When β-cristobalite-type GeO2 [I-42d] is calculated with PBEsol, the cell volume per atom is 16.1 A^3/atom. Measurements on GeO2 (P42/mnm) find a volume of 9.21 Å³/atom (diffraction).